Computed values

Compound, Space group, System, experimental value, Functional, Remark, Result
HfO2, -, "(100) film, about 10 Å thick", -, r²SCAN+rVV10, -, electron affinity 3.4 eV
ordered Cd₀.₅Zn₀.₅S, "R3m, rhombohedral", "(112̄0) slab, 8.0 Å slab", -, MACE-MPA-0 (machine-learned potential), -, E_surf 0.3 J m-2
beta-platinum(II) iodide, -, "(010) slab, 12.8 Å slab", -, PBE, -, ionization potential 5.5 eV
ordered Sr₀.₅Ca₀.₅SnO₃, "I4̄2m, tetragonal", -, -, rigid-ion Morse (force field), -, frequency of the highest optical mode at Γ in the computed cell 862.4 cm^-1
In₂GaP₃, "I4̄m2, tetragonal", "(100) slab, 8.1 Å slab", -, r²SCAN+D3(BJ), -, calculated minimum direct band gap 1.673 eV
MnNiCl₄, -, "In-for-Mn substitution (InMn) in a sheet, 16.7% In doping", -, r²SCAN+rVV10, -, total spin moment per cell 36 μ_B; highest spin moment of any atom 4.395 μ_B
CuNiAl, "I4mm, tetragonal", "(100) slab, 5.9 Å slab", -, PBEsol, -, calculated band gap 0.0 eV
4H-SiC, P63mc, "(10-10) surface, 10.7 Å film, hydrogen-capped", "bulk SiC (3C, F-43m): smallest direct gap 6.0 eV (298 K)", PBEsol, -, calculated minimum direct band gap 2.457 eV
Ta₅V, "P2/m, monoclinic", -, -, PBEsol, -, average volume per atom 17 Å3/atom
Ba2SnO4, I4/mmm, "(001) surface, 6.7 Å film", -, PBE, -, ionization potential 3.5 eV
VSiC₂, "R3m, rhombohedral", "(112̄0) slab, 7.7 Å slab", -, PBE, doubtful: it includes the strain energy of another functional's geometry, E_surf 2.2 J m-2
Hf₃C₂N, -, "film with its surfaces parallel to the (001) planes, around 14 angstroms thick, outermost carbon swapped out for silicon", -, optB88-vdW, -, E_vac − E_F 4.3 eV
MnBi₂Se₂Te₂, "R3m, rhombohedral", -, -, LDA, -, effective mass of electrons 0.12 m₀
orthorhombic nickel germanide, "Pnma, orthorhombic", -, volume 13.40 Å³/atom (diffraction), PET-OMat-S (machine-learned potential), -, average volume per atom 14 Å3/atom
ordered In₀.₅Al₀.₅P₀.₅Sb₀.₅, "P3m1, trigonal", "neutral P-on-Al antisite defect (PAl), relative to the pure elements, supercell of 36 atoms", -, r2SCAN, doubtful, ΔE_f 2.3 eV
Al₂CS, "R3m, rhombohedral", "P-for-S substitution (PS), 25% P doping", -, PBEsol, -, electronic DOS in a window of about ±0.4 eV centered on the Fermi energy 0.197 states/eV per atom